First-principles data

compound; space group; case; functional; remark; result; lab value
HgMgSe2; P3m1; -; r2SCAN meta-GGA; -; theoretical smallest valence-to-conduction band gap at the same k-point 0.507 eV; -
InSbF6; C2/m; +2.25% shear strain between [100] and [010]; DFT (PBEsol); -; theoretical smallest valence-to-conduction band gap at the same k-point 3.430 eV; -
BeSiAs2; I-42d; lattice fixed to that of BeSiP2; evGW0@r2SCAN; -; theoretical smallest valence-to-conduction band gap at the same k-point 1.346 eV; -
ZnBaAsH; P3m1; lattice fixed to that of BaZnPH; DSH; -; theoretical smallest valence-to-conduction band gap at the same k-point 2.445 eV; -
β-BeO; -; (001) biaxial strain, ε = +1.2%; PBEsol+D3(BJ); -; theoretical smallest valence-to-conduction band gap at the same k-point 6.943 eV; unstrained BeO (P63mc): band gap 10.6 eV
RbC2N2Br; C2/m; (001) biaxial strain, ε = -0.75%; evGW@r2SCAN; -; theoretical smallest valence-to-conduction band gap at the same k-point 9.338 eV; -
ZnNa2SiTe4; I-4; -; DSH; -; theoretical smallest valence-to-conduction band gap at the same k-point 3.052 eV; -
CuKH2; C2/m; +2% strain applied along the [001] axis; RS-DDH; -; theoretical smallest valence-to-conduction band gap at the same k-point 3.252 eV; -
VTlK2Se4; I-42m; under 0.5 GPa pressure; r2SCAN+D3(BJ); -; theoretical smallest valence-to-conduction band gap at the same k-point 1.472 eV; -
Al3BN3P; P3m1; -; r2SCANh; -; theoretical smallest valence-to-conduction band gap at the same k-point 2.477 eV; -
ZnCdTe2; P-4m2; -; PBEsol+D3(BJ); -; theoretical smallest valence-to-conduction band gap at the same k-point 0.960 eV; -
HfO2; C2/m; -; TPSSh; -; theoretical smallest valence-to-conduction band gap at the same k-point 6.015 eV; HfO2 (monoclinic, P21/c): smallest direct gap 5.61 eV (powder, 300 K, diffuse reflectance)
GaO; Immm; -; evGW0@r2SCAN; -; theoretical smallest valence-to-conduction band gap at the same k-point 3.755 eV; -
GaInAs2; P3m1; -; PBEsol0; -; theoretical smallest valence-to-conduction band gap at the same k-point 1.073 eV; Ga0.5In0.5As (alloy, F-43m): band gap 0.72 eV (polycrystal, 300 K, direct, n = 5e16 to 2.5e18 cm-3, photoconductivity)
B20 RuGe; P213; +1% uniaxial strain along [111]; HSE06 hybrid DFT; doubtful; theoretical smallest valence-to-conduction band gap at the same k-point 0.659 eV; unstrained RuGe (B20 cubic, P213): band gap 0.15 eV (ceramic, electrical resistivity)
orthorhombic BeSiN2; Pna21; +1.6% (001) biaxial strain, out-of-plane dimension fixed; HSE06 hybrid DFT; -; theoretical smallest valence-to-conduction band gap at the same k-point 6.729 eV; -
SnIn2CdO6; R-3; -; SCAN; -; theoretical smallest valence-to-conduction band gap at the same k-point 1.423 eV; -
SiO2; Cc; -; HSE06 hybrid DFT; -; theoretical smallest valence-to-conduction band gap at the same k-point 7.520 eV; SiO2 (P42/mnm): optical gap 8.75 eV (single crystal, 290 K, optical absorption threshold)
Mg2GeO4; Fd-3m; ε = +3% along [001], all other strain components zero; HISS; -; "theoretical smallest valence-to-conduction band gap at the same k-point 6.351 eV; elastic strain energy 8.154 meV atom⁻¹; uniaxial stress σ (positive in tension) 8.519 GPa"; Mg2GeO4 (spinel, Fd-3m): optical gap 5.1 eV (film, spectroscopic ellipsometry)
NaCdPS4; I-4; -; mBJ; -; theoretical smallest valence-to-conduction band gap at the same k-point 4.305 eV; -
La2OSe2; Ibam; -; DD-PBE0+SOC; -; theoretical smallest valence-to-conduction band gap at the same k-point 1.887 eV; -
Zn3Be2S4Se; I-4m2; -; PBE0; -; "theoretical smallest valence-to-conduction band gap at the same k-point 4.565 eV; polycrystalline shear modulus in the Voigt-Reuss-Hill approximation 43.54 GPa; Young's modulus E in the Hill approximation 110.8 GPa; C11 146.6 GPa; C12 31.96 GPa; C13 62.22 GPa"; -
CuAlSTe; Cc; +3% biaxial strain in the (001) plane; CAM-B3LYP+SOC; -; theoretical smallest valence-to-conduction band gap at the same k-point 5.019 eV; -
CdNaRbSe2; I-4m2; -; HSE03; -; theoretical smallest valence-to-conduction band gap at the same k-point 1.856 eV; -
corundum-type Ti2O3; R-3c; -; HSE06 hybrid DFT; doubtful; theoretical smallest valence-to-conduction band gap at the same k-point 0.479 eV; -
LiBaBO3; C2/m; -; DD-r2SCANH+SOC; -; theoretical smallest valence-to-conduction band gap at the same k-point 7.587 eV; -
N; P63/mmc; +4.5% uniaxial strain along [11-20]; r2SCAN+rVV10; -; theoretical smallest valence-to-conduction band gap at the same k-point 7.237 eV; N2 (Pa-3): optical gap 8.5 eV (film, 6 K, VUV absorption)
Ag2GeCdCl6; R3; -; HSE06 hybrid DFT; -; theoretical smallest valence-to-conduction band gap at the same k-point 3.883 eV; -
AlScYN3; P3m1; +0.8% strain applied along the [1-100] axis; r2SCAN meta-GGA; -; theoretical smallest valence-to-conduction band gap at the same k-point 1.933 eV; -
CsRbH4N2; Pm; -1.5% biaxial strain in the (001) plane; LAK; -; theoretical smallest valence-to-conduction band gap at the same k-point 2.457 eV; -
AgAlSe2; P-4m2; -; DFT (PBEsol); -; theoretical smallest valence-to-conduction band gap at the same k-point 0.664 eV; AgAlSe2 (chalcopyrite, I-42d): band gap 2.55 eV
Al4P2AsSb; R3m; under 8 GPa pressure; r2SCAN0; -; theoretical smallest valence-to-conduction band gap at the same k-point 2.525 eV; -